NaC10NF14 (P-1): calculated and measured properties

Volume
- calculated, r²SCAN+rVV10: 11.2 Å³/atom
- calculated, r²SCAN: 12.05 Å³/atom
- measured: 11.76 Å³/atom (100 K, diffraction)